Computed values

## Ag1 Au2 Cu1 Sc2 (I4/mmm, tetragonal)
GGA-PBEsol results
bulk modulus B_0: 124 GPa

## NaIn2GaBr4 (P2/m)
GGA-PBEsol results
bulk modulus B_0: 22 GPa

## Ba1 Li2 O4 Ti1 (I4̄2m, tetragonal)
rigid-ion Morse (force field) results
bulk modulus B_0: 73 GPa

## Ga1 O4 Sb1 (F4̄3m, cubic)
MACE-MPA-0 (machine-learned potential) results
bulk modulus B_0: 72 GPa

## Ag1 Au1 Sc2 (P4/mmm, tetragonal)
GGA-PBEsol results
bulk modulus B_0: 104 GPa

## PdIn2 (Fm-3m)
SevenNet-l3i5 (machine-learned potential) results
bulk modulus B_0: 75 GPa

## I6 K2 Rb1 Y1 (R3, rhombohedral)
GGA-PBEsol results
bulk modulus B_0: 10 GPa

## Mo5 Pt2 Ti1 (P4̄m2, tetragonal)
GGA-PBEsol results
bulk modulus B_0: 267 GPa

## N3 Ta2 V1 (P6̄2c, hexagonal)
GGA-PBEsol results
bulk modulus B_0: 314 GPa

## Mo1 Ru1 V1 W1 (F4̄3m, cubic)
PET-OMAD-S (machine-learned potential) results
bulk modulus B_0: 264 GPa

## Nb5 Pt1 (Cmmm, orthorhombic)
r²SCAN results
bulk modulus B_0: 199 GPa

## P-Ti₃AlC
PET-OMAD-S (machine-learned potential) results
bulk modulus B_0: 149 GPa
experiment: bulk modulus 140.4 GPa (powder)

## Ag2 Ga1 Sc1 Se4 (I4̄, tetragonal)
PBE0 results
bulk modulus B_0: 52 GPa

## ordered Mo₀.₅W₀.₅Au₅ (C2/m, monoclinic)
EAM (force field) results
bulk modulus B_0: 158 GPa

## Al4 Li3 Si1 Sr2 (P4̄m2, tetragonal)
MACE-MPA-0 (machine-learned potential) results
bulk modulus B_0: 38 GPa

## As1 La1 Ru2 Si1 (I4mm, tetragonal)
GGA-PBEsol results
bulk modulus B_0: 141 GPa

## Al1 Sn1 V6 (Amm2, orthorhombic)
PET-OMat-S (machine-learned potential) results
bulk modulus B_0: 151 GPa

## Li1 Mg1 Sr2 (P4mm, tetragonal)
PET-OMAD-S (machine-learned potential) results
bulk modulus B_0: 15 GPa

## Pt4 Ti1 (I4/m, tetragonal)
SevenNet-l3i5 (machine-learned potential) results
bulk modulus B_0: 231 GPa

## CoGaGe (F-43m)
GGA-PBEsol results
bulk modulus B_0: 140 GPa

## Pb2 Sn1 Sr1 Te4 (P2/m, monoclinic)
SevenNet-l3i5 (machine-learned potential) results
bulk modulus B_0: 34 GPa

## Rb2 S4 Sc1 Y1 (P2/m, monoclinic)
SevenNet-0 (machine-learned potential) results
bulk modulus B_0: 46 GPa

## CuAsO4 (I-4)
GGA-PBEsol results
bulk modulus B_0: 43 GPa

## Ba2 Br1 P1 (R3̄m, rhombohedral)
PET-OMat-S (machine-learned potential) results
bulk modulus B_0: 25 GPa

## ordered Ba₃Sn₀.₅Ge₀.₅O (Fm3̄m, cubic)
MACE-MPA-0 (machine-learned potential) results
bulk modulus B_0: 42 GPa

## Ca1 Lu2 Ru1 (P4/mmm, tetragonal)
PET-OMat-S (machine-learned potential) results
bulk modulus B_0: 48 GPa

## Mg3CdTeS3 (R3m)
GGA-PBEsol results
bulk modulus B_0: 52 GPa

## Al2 B1 Co2 La1 (P4/mmm, tetragonal)
GGA-PBEsol results
bulk modulus B_0: 124 GPa

## Al3 As1 Bi3 In1 (R3m, rhombohedral)
GGA-PBEsol results
bulk modulus B_0: 45 GPa

## Cu1 La1 Y2 (P4/mmm, tetragonal)
GGA-PBEsol results
bulk modulus B_0: 46 GPa

## Zn2SiO4 (I-42m)
vdW-DF results
bulk modulus B_0: 95 GPa

## Hf1 N2 O1 Ti1 (I4mm, tetragonal)
GGA-PBEsol results
bulk modulus B_0: 168 GPa